DFT results

Formula & Space group & System & Theory & Remark & Result & observed \\
\hline
cadmium(II) chloride & R$\bar{3}$m & - & HSE06@PBE & - & calculated minimum direct energy gap 4.961 eV & band gap 6.4 eV (single crystal, near-normal-incidence reflectance) \\
Sn$_{2}$GeHfO$_{8}$ & Pmmm & - & PBE & - & volume 12 Å^3/atom & - \\
ScYAlN3 & P3m1 & (11-20) surface, 7.9 Å film & PBEsol & - & VBM depth below vacuum 3.2 eV & - \\
AlGaN$_{2}$ & Cm & - & PBE & - & volume 11 Å^3/atom & - \\
SnZrSr$_{2}$O$_{6}$ & I4/m & Pb replacing Sr, 1-in-6 replacement & PBEsol & - & unit-cell edge length a 5.724 Å; c-axis lattice parameter 8.265 Å; mean dopant-site bond length (CN = 8) 2.749 Å; volumetric strain based on volume per atom 0.240 % & - \\
GaSBr & - & sheet & PBEsol & - & calculated largest eigenvalue gap in the neighborhood of the Fermi level 1.385 eV; calculated highest occupied to lowest unoccupied eigenvalue gap 1.385 eV & - \\
Ga2AlSb3 & Imm2 & (100) surface, 4.4 Å film & HSEsol & - & EA 3.7 eV & - \\
B$_{3}$As$_{2}$Sb & Imm2 & Te replacing As, 1-in-10 replacement & LDA & - & unit-cell edge length a 3.495 Å; unit cell dimension b 10.46 Å; c-axis lattice parameter 4.926 Å; mean dopant-site bond length (CN = 4) 2.238 Å; volumetric strain based on volume per atom 1.984 % & - \\
Ti$_{2}$HfN$_{3}$ & Immm & - & PET-MAD-S 1.6 (machine-learned potential) & without LO-TO splitting & ω$_{max}$(Γ) 561 cm-1 & - \\
palladium & Fm$\bar{3}$m & - & r2SCAN+SOC & - & average DOS within approximately ±0.2 eV of the Fermi level 2.001 states/eV per atom; average Fermi velocity 2.881 10⁵ m/s & - \\
akimotoite (MgSiO3) & R-3 & (0001) surface, 4.6 Å film & RPBE+D3 & - & calculated minimum direct energy gap 3.122 eV & bulk MgSiO3 (enstatite, Pbca): band gap 8.8 eV (300 K, normal-incidence specular reflectance) \\
AlNiMnSi & F$\bar{4}$3m & - & PBE & - & average DOS within approximately ±0.4 eV of the Fermi level 0.543 states/eV per atom; spin polarization around the Fermi energy 18.83 %; maximum local spin moment 0.263 Bohr magnetons & - \\
titanium(IV) sulfide & P$\bar{3}$m1 & ultrathin sheet, 3-layer-thick film & LDA & - & WF 6.1 eV & - \\
PdPtTe$_{4}$ (001) & P2$_{1}$/c & 6.6 Å slab & HSE06 & - & calculated minimum direct energy gap 0.817 eV & - \\
B2 RuSc & Pm$\bar{3}$m & - & PBE & - & average DOS within approximately ±0.2 eV of the Fermi level 0.962 states/eV per atom & - \\
LiAuSn2 & P-3m1 & Cd substituting for Li, 1 in 9 & LAK & - & average DOS within approximately ±0.4 eV of the Fermi level 0.322 states/eV per atom & - \\